Formula	Symmetry	Theory	Result	experimental value
La2AsS	R-3m	r2SCAN+rVV10	formation energy per atom -2.18 eV per atom	-
ZrS2	R-3m	r2SCAN+rVV10	compression modulus 37 GPa	ZrS2 (P-3m1): bulk modulus 32.7 GPa (powder, synchrotron XRD without pressure medium)
CsRb₃Bi₂O₅	Cm	r²SCAN	conduction-band effective mass 1.40 mₑ	-
BaAu₈Zn₄	I4/mmm	r²SCAN	mean Bader atomic volume of barium 22.1 Å³; mean Bader atomic volume of gold 20.8 Å³; mean Bader atomic volume of zinc 12.2 Å³	-
Ba₃AlSb₂O₉	P3̄m1	r²SCAN	Sb quadrupolar coupling constant C_Q (absolute value) 17.0 MHz; highest NQR transition frequency for Sb 5.10 MHz	-
Ca2AuZn2P3	P63/mmc	r²SCAN	compression modulus 76 GPa	-
C₁₀H₁₆ClCuN₄S₂	C2/c	r2SCAN+rVV10	conduction-band effective mass 2.50 mₑ	-
Ge5AsTe4	I4/mmm	r2SCAN+rVV10	plasma frequency ω_p 4.74 eV; root-mean-square Fermi velocity 7.23 ×10⁵ m/s; figure of merit ρ_0λ 17.5 ×10⁻¹⁶ Ω m²; minimum unscreened plasma frequency 2.26 eV; maximum plasma energy ħω_p 5.58 eV; product of bulk resistivity and mean free path (ρ_0λ) along the optimal axis 12.8 ×10⁻¹⁶ Ω m²	-